DFT results

| Compound | Symmetry | Case | Method | Result | measured |
|---|---|---|---|---|---|
| ordered Al0.5Ga0.5Sb | No. 115 | - | PET-MAD-S 1.6 (machine-learned potential) | volume 29.3 Å³/atom | - |
| PtNiAl3 | P3m1 | - | DFT-PBE | formation enthalpy -0.78 eV per atom | - |
| Ba2YCu3O8 | P4/mmm | S substituting for O (site 1 of 3), 6.25% S | DFT-r2SCAN | near-Fermi-level density of states (DOS, window half-width ≈ 0.4 eV) 0.484 states/eV per atom | - |
| rock salt NbC | No. 225 | - | r2SCAN+SOC | volume 11.3 Å³/atom | volume 11.16 Å³/atom (diffraction) |